{"formula": "CKLiN₂", "sg": "P2/c, No. 13", "xc": "HSE06 hybrid DFT", "computed direct gap Eg^dir [eV]": 5.55, "computed band gap with SOC [eV]": 4.91}
{"formula": "Br₆Li₂NaTi", "sg": "P1, No. 1", "xc": "HSE06 hybrid DFT", "computed direct gap Eg^dir [eV]": 2.57}
{"formula": "BaAg6Se4", "sg": "I4/mmm", "xc": "HSE06 hybrid DFT", "computed direct gap Eg^dir [eV]": 0.23, "computed band gap with SOC [eV]": 0.13, "computed minimum direct band gap with spin-orbit coupling [eV]": 0.14}
{"formula": "CrNa₃S₆V₂", "sg": "C2/m, No. 12", "xc": "HSE06 hybrid DFT", "computed direct gap Eg^dir [eV]": 1.74}
{"formula": "MgGeS3", "sg": "P21/c", "xc": "HSE06 hybrid DFT", "computed direct gap Eg^dir [eV]": 3.56, "computed band gap with SOC [eV]": 3.56}
{"formula": "C₁₂H₂₈N₆NiS₂", "sg": "P-1, No. 2", "xc": "r2SCAN+rVV10", "computed direct gap Eg^dir [eV]": 2.91}
{"formula": "Rb₃S₆Sn₂U", "sg": "C2/m, No. 12", "xc": "HSE06 hybrid DFT", "computed direct gap Eg^dir [eV]": 1.71}
{"formula": "HfTe₂", "sg": "P6₃mc, No. 186", "xc": "HSE06 hybrid DFT", "computed direct gap Eg^dir [eV]": 1.07, "computed band gap with SOC [eV]": 0.00}
{"formula": "CoNa₅O₄", "sg": "Pbca, No. 61", "xc": "HSE06 hybrid DFT", "computed direct gap Eg^dir [eV]": 3.09}
{"formula": "Ba₆Br₂ClP₃", "sg": "P-3m1, No. 164", "xc": "HSE06 hybrid DFT", "computed direct gap Eg^dir [eV]": 1.86, "computed band gap with SOC [eV]": 1.84}
{"formula": "Ba2YNbO6", "sg": "Fm-3m", "xc": "HSE06 hybrid DFT", "computed direct gap Eg^dir [eV]": 4.50, "computed band gap with SOC [eV]": 4.48, "observed": "band gap = 3.8 eV (powder, diffuse reflectance)"}
{"formula": "FTl", "sg": "P4/nmm, No. 129", "xc": "HSE06 hybrid DFT", "computed direct gap Eg^dir [eV]": 3.85, "computed band gap with SOC [eV]": 3.46, "computed minimum direct band gap with spin-orbit coupling [eV]": 3.70}
{"formula": "AgB₂Br₈K", "sg": "R-3, No. 148", "xc": "HSE06 hybrid DFT", "computed direct gap Eg^dir [eV]": 4.89, "computed band gap with SOC [eV]": 4.69}
{"formula": "Ba₂CaTe₃", "sg": "P-3m1, No. 164", "xc": "HSE06 hybrid DFT", "computed direct gap Eg^dir [eV]": 2.83, "computed band gap with SOC [eV]": 1.90, "computed minimum direct band gap with spin-orbit coupling [eV]": 2.58}
{"formula": "Cs₂NaP₇", "sg": "P2₁/c, No. 14", "xc": "r2SCAN+rVV10", "computed direct gap Eg^dir [eV]": 2.41}
{"formula": "Cl₄CrK₂", "sg": "I4/mmm, No. 139", "xc": "HSE06 hybrid DFT", "computed direct gap Eg^dir [eV]": 1.85}
{"formula": "ordered VI₀.₅Cl₂.₅", "sg": "P1, No. 1", "xc": "HSE06 hybrid DFT", "computed direct gap Eg^dir [eV]": 2.46, "computed band gap with SOC [eV]": 2.31}
{"formula": "F₅Pd₂Tl", "sg": "Imma, No. 74", "xc": "HSE06 hybrid DFT", "computed direct gap Eg^dir [eV]": 2.35}
{"formula": "Li₂O₄Pu", "sg": "Pnma, No. 62", "xc": "r2SCAN meta-GGA", "computed direct gap Eg^dir [eV]": 0.53, "computed band gap with SOC [eV]": 0.49}
{"formula": "C₁₆H₁₀F₄O₂S₂", "sg": "C2/c, No. 15", "xc": "HSE06 hybrid DFT", "computed direct gap Eg^dir [eV]": 3.52, "computed band gap with SOC [eV]": 3.52}
{"formula": "HgC12N6H8Br2", "sg": "P-1", "xc": "r2SCAN+rVV10", "computed direct gap Eg^dir [eV]": 1.36, "computed band gap with SOC [eV]": 1.34}
{"formula": "AgKS₃Zr", "sg": "P2₁/m, No. 11", "xc": "r2SCAN meta-GGA", "computed direct gap Eg^dir [eV]": 1.17}
{"formula": "Ca3LaRhO6", "sg": "R-3c", "xc": "HSE06 hybrid DFT", "computed direct gap Eg^dir [eV]": 3.85, "computed band gap with SOC [eV]": 3.79}
{"formula": "MnO₆V₂", "sg": "C2/m, No. 12", "xc": "HSE06 hybrid DFT", "computed direct gap Eg^dir [eV]": 2.58, "observed": "smallest direct gap = 1.44 eV (powder, diffuse reflectance)"}
{"formula": "TlSr2PuBr8", "sg": "P2/m", "xc": "HSE06 hybrid DFT", "computed direct gap Eg^dir [eV]": 2.86}
{"formula": "Ag₂O₁₀P₂U", "sg": "C2/m, No. 12", "xc": "HSE06 hybrid DFT", "computed direct gap Eg^dir [eV]": 2.30, "computed band gap with SOC [eV]": 2.18}
{"formula": "BaAu2GeSe2S2", "sg": "C2", "xc": "r2SCAN+rVV10", "computed direct gap Eg^dir [eV]": 0.93, "computed band gap with SOC [eV]": 0.89}
{"formula": "C2H12Br4HgN2O", "sg": "P21/m", "xc": "r2SCAN+rVV10", "computed direct gap Eg^dir [eV]": 2.83, "computed band gap with SOC [eV]": 2.73}
{"formula": "Ag₂F₈SrZr", "sg": "Pmmm, No. 47", "xc": "HSE06 hybrid DFT", "computed direct gap Eg^dir [eV]": 4.53, "computed band gap with SOC [eV]": 4.41}
{"formula": "hexagonal H₃LaO₃", "xc": "HSE06 hybrid DFT", "computed direct gap Eg^dir [eV]": 5.41, "computed band gap with SOC [eV]": 5.41}
{"formula": "CsNbO₈P₂", "sg": "C2/m, No. 12", "xc": "GW (G0W0 from r2SCAN)", "computed direct gap Eg^dir [eV]": 5.48, "QP weight at the VBM": 0.76, "spectral weight of the quasiparticle peak at the CBM": 0.78, "computed band gap with SOC [eV]": 5.39, "computed minimum direct band gap with spin-orbit coupling [eV]": 5.46}
{"formula": "As₂MgO₆", "sg": "P-31m, No. 162", "xc": "HSE06 hybrid DFT", "computed direct gap Eg^dir [eV]": 5.41, "computed band gap with SOC [eV]": 5.29}